HISS predicts that TaLiSe3 (space group R3c, #161) (remark: doubtful: the cells may differ in a second way, such as a distortion that only some of them made, so their differences needn't come from the stated change) has a calculated lowest direct bandgap of 1.665 eV. HSE06 hybrid DFT predicts that InAgGeSe4 (space group I-4, #82) has a calculated lowest direct bandgap of 1.885 eV. r2SCAN meta-GGA gives NbAlO4 (space group I41md, #109) (under +1.5% shear between [001] and [100]) a calculated lowest direct bandgap of 2.602 eV. DD-RSH-CAM predicts that HRhS2 (space group Pmn21, #31) ((010) in-plane biaxial strain of +2%) has a calculated lowest direct bandgap of 1.743 eV. DFT-LDA predicts that ordered Ga0.625Al0.375P0.625As0.375 (space group P3m1, #156) has a calculated lowest direct bandgap of 1.014 eV. HSE06 hybrid DFT predicts that Ag2Al2STeSe2 (space group C2) (+0.5% biaxial strain in the (001) plane) has a calculated lowest direct bandgap of 2.300 eV. SCAN+rVV10 gives SnHgS2 (space group P3m1) a calculated lowest direct bandgap of 1.149 eV. r2SCANh predicts that SnS2 (space group R-3m) has a calculated lowest direct bandgap of 2.174 eV. As measured, SnS2 (P-3m1) has a smallest direct gap of 2.88 eV (optical measurement). DD-r2SCANH predicts that Sc4Ba3O9 (space group R-3, #148) ((11-20) biaxial strain, ε_∥ = +4.5%, ε_⊥ = 0) has a calculated lowest direct bandgap of 5.809 eV. r2SCAN meta-GGA gives AlB4N5 (space group I-4m2, #119) (at a pressure of 2.5 GPa) a calculated lowest direct bandgap of 4.289 eV. HSE06 hybrid DFT gives Mg5Cd2O7 (space group R3m, #160) a calculated lowest direct bandgap of 2.465 eV. HSE06 hybrid DFT predicts that CdO (space group P42/mnm) has a calculated lowest direct bandgap of 0.911 eV. As measured, CdO (Fm-3m) has a smallest direct gap of 2.29 eV (polycrystal, optical, degenerate n-type, annealed at 1000 C, Burstein shifted, photocurrent spectroscopy). r2SCAN+D3(BJ) predicts that ordered GaP0.25As0.75 (space group Pm, #6) has a calculated lowest direct bandgap of 1.198 eV. Experimentally, GaP0.25As0.75 (alloy, F-43m) has a band gap of 1.72 eV (film, photoluminescence). optB88-vdW predicts that HgZn3SeTe3 (space group Pmm2) (+3.38% shear strain between [100] and [010]) has a calculated lowest direct bandgap of 0.196 eV. DD-r2SCANH gives hawleyite (CdS) (uniaxial [111] strain of +2.4%, laterally clamped) a calculated lowest direct bandgap of 2.509 eV. Experiment gives unstrained CdS (cubic, F-43m) a band gap of 2.41 eV. HSE06 hybrid DFT predicts that RhPSe (space group P213, #198) (at a pressure of 10 GPa) has a calculated lowest direct bandgap of 2.266 eV. DD-PBE0 predicts that NbAg3Se4 (space group P-43m, #215) has a calculated lowest direct bandgap of 2.931 eV. B1WC predicts that InGa6P7 (space group Imm2) (+2.4% biaxial strain in the (001) plane) has a calculated lowest direct bandgap of 2.087 eV. HISS gives MgHgSn2As3P (space group P1) a calculated lowest direct bandgap of 1.036 eV. r2SCAN meta-GGA predicts that GaRhS (space group Pmn21, #31) has a calculated lowest direct bandgap of 0.718 eV. r2SCAN meta-GGA gives Pb2AgLiI6 (space group R3, #146) (at a pressure of 2 GPa) a calculated lowest direct bandgap of 2.837 eV. r2SCANh predicts that ordered In0.25Ga0.75P0.5Sb0.5 (space group P-4m2, #115) ((001) in-plane biaxial strain of -1%) has a calculated lowest direct bandgap of 0.848 eV. HSE06 hybrid DFT gives HgCu2SiSeTe3 (space group Cm, #8) (uniaxial [100] strain of -1.2%) a calculated lowest direct bandgap of 0.862 eV, a ΔE vs. the undeformed cell of 0.875 meV atom⁻¹ and a σ (uniaxial, tension positive) of -0.751 GPa. HSE06 hybrid DFT gives TlSrRbCl6 (space group P312, #149) (in the CsSrTlCl6 lattice) a calculated lowest direct bandgap of 3.821 eV. r2SCAN meta-GGA predicts that GaAsO4 (space group F-43m, #216) has a calculated lowest direct bandgap of 3.710 eV. r2SCAN+D3(BJ)+SOC gives monoclinic SiAs (space group C2/m) (at 3 GPa) a calculated lowest direct bandgap of 0.867 eV. Experimentally, SiAs (C2/m) at ambient pressure has a band gap of 1.45 eV (powder, diffuse reflectance). GW (G₀W₀@HSE06) gives Ba4Te3S (space group Pm-3m) a calculated lowest direct bandgap of 3.075 eV. DFT (PBEsol) gives hexagonal ZnS (under +6.75% shear between [1-100] and [0001]) a calculated lowest direct bandgap of 2.032 eV. Experiment gives unstrained ZnS (2H, P63mc) a band gap of 3.91 eV (2 K, gap at Gamma). evGW@r2SCAN gives BeO (space group P42/mnm) (-1% biaxial strain in the (110) plane) a calculated lowest direct bandgap of 11.21 eV. When unstrained BeO (wurtzite, P63mc) is measured, the band gap is 10.6 eV. DFT-LDA gives GaCd2CuSe4 (space group I-4, #82) ((110) in-plane biaxial strain of -3.6%) (remark: doubtful: the gap is so narrow that the bands may be crossed or inverted) a calculated lowest direct bandgap of 0.026 eV. DD-RSH-CAM gives In6P5As (space group Pmm2) a calculated lowest direct bandgap of 1.102 eV. MN12-SX gives ordered Rb0.5Cs0.5ScSe2 (space group P-6m2, #187) a calculated lowest direct bandgap of 2.617 eV.